DFT results

Task: estimate the PBEsol result for rhombohedral TiNbC₂ (R3̄m, No. 166).
Answer: formation energy -0.80 eV per atom

Q: What does r2SCAN+rVV10 give for tetragonal BeCdSn₂As₄ (I4̄2m, No. 121)?
A: The formation energy is -0.21 eV per atom.

Task: estimate the r2SCAN+rVV10 result for monoclinic AuV₂Se₄ (Cm, No. 8).
Answer: formation energy -0.63 eV per atom

Task: estimate the r2SCAN result for trigonal Pd₆S (P3̄1c, No. 163).
Answer: formation energy -0.15 eV per atom

Q: What does r2SCAN+rVV10 give for (NO2)8Au(AsF6)7F6 (P-1)?
A: The formation energy is -1.60 eV per atom.

Q: What does r2SCAN give for SrLa8Ir4 (I4/m)?
A: The formation energy is -0.63 eV per atom.

Task: estimate the r2SCAN result for Ir7VN16 (P1).
Answer: formation energy 0.23 eV per atom

Q: What does r2SCAN give for cubic perovskite KNbO₃?
A: The formation energy is -2.77 eV per atom.
When KNbO3 (orthorhombic perovskite, Amm2) is measured, the formation enthalpy is -1336 kJ/mol (powder, 298 K, oxide melt solution calorimetry with thermochemical cycle).